Calculated properties

orthorhombic LaCu$_{4}$Al$_{2}$ (Pnma)
functional: DFT (r2SCAN)
volume per atom: 15.8 Å³ per atom

orthorhombic RaLaAlO$_{4}$ (P2$_{1}$2$_{1}$2$_{1}$)
functional: DD-RSH-CAM with spin-orbit coupling
theoretical energy by which the lowest direct gap exceeds the band gap with the DD-RSH-CAM functional: 0.00 eV

YCu6In6 (Immm)
functional: RPBE
remark: −1.19 eV on another face
COOH adsorption energy (RPBE): -0.51 eV

rhombohedral ordered Mg$_{0.8}$Hg$_{0.2}$S (R3m)
functional: DFT (r2SCAN)
theoretical energy gap: 1.72 eV

tetragonal In$_{2}$GeTe (I-42d), (110) face
functional: r2SCAN+rVV10
valence band maximum below the vacuum level: 4.81 eV

orthorhombic dicalcium stannate (Pbam)
functional: hybrid DFT (HSE06)
theoretical energy gap: 4.49 eV
experimental value: band gap = 5.05 eV

Sr3GaGe3 (Imm2)
functional: r2SCAN+rVV10
magnetic moment per atom: 0.00 μB/atom

BaSr7Ti8O24 (Pm-3m)
functional: DFT (r2SCAN)
theoretical energy gap: 2.25 eV

anti-CdI2-type dititanium monoxide, (0001) face, slab: large
functional: DFT (r2SCAN)
ΔE$_{ads}$(CO) at the r²SCAN level: -1.868 eV

half-Heusler yttrium platinum antimonide
functional: DFT (r2SCAN)
volume per atom: 23.8 Å³ per atom
experimental value: volume = 23.05 Å³/atom (diffraction)

monoclinic Ti$_{8}$Mo$_{2}$Ir (C2/m)
functional: DFT (r2SCAN)
bulk modulus B$_{0}$: 152 GPa

orthorhombic Zr$_{3}$GaN (Cmcm)
functional: DFT (r2SCAN)
E$_{form}$: -1.19 eV/atom

orthorhombic barium digermanate (Cmce), barium vacancy defect
functional: the study of a defect (r2SCAN, against HSE06's band edges, with one trapped carrier's self-interaction removed)
defect formation energy at mid-gap under the most favorable growth conditions: 2.17 eV

TiCuSn (P63mc), (11-20) surface
functional: RPBE
E$_{ad}$ of Cl using RPBE: -2.00 eV
OH adsorption energy (RPBE): -1.49 eV
RPBE adsorption energy difference ΔE_Cl − ΔE_OH: -0.51 eV

rhombohedral Pt$_{3}$Se$_{4}$ (R-3m)
functional: vdW-DF-cx
E$_{form}$: -0.33 eV/atom

orthorhombic HfZrIr (Fmmm)
functional: DFT (r2SCAN)
E$_{form}$: -0.74 eV/atom

Pd7Te (Fm-3m), (111) surface
functional: DFT (PBEsol)
surface energy γ: 1.30 J/m^2

monoclinic Si$_{3}$AsTe$_{6}$ (P2$_{1}$/m)
functional: r2SCAN+rVV10
density: 5.48 g/cm^3
energy above the convex hull of competing phases: 161 meV atom⁻¹
cohesive energy: 3.17 eV/atom
DOS at E$_{F}$: 0.34 per eV per atom

tetragonal Na$_{2}$SrNb$_{2}$O$_{7}$ (I4/mmm)
functional: r2SCAN+rVV10
volume per atom: 13.2 Å³ per atom

β-NaFeO2-type zinc germanium dinitride
functional: r2SCAN+rVV10
remark: no self-trapped carrier was found
STH binding energy: 0.00 eV

tetragonal BaAu$_{2}$O$_{4}$ (I4$_{1}$/a)
functional: DFT (r2SCAN)
optical permittivity ε$_{opt}$: 5.84
frequency of the softest optical mode at the Brillouin-zone center: 88 cm-1
highest zone-centre phonon wavenumber with the longitudinal-optical (LO) correction: 669 cm-1

trigonal Ba$_{2}$PtSn$_{6}$ (P-3m1)
functional: r2SCAN+rVV10
E$_{form}$: -0.62 eV/atom

rhombohedral Ba$_{3}$Nb$_{2}$O$_{8}$ (R-3), (0001) face
functional: DFT (r2SCAN)
surface energy γ: 0.63 J/m^2

Ga2Si2O7 (C2/c)
functional: r2SCAN+rVV10
magnetic moment per atom: 0.00 μB/atom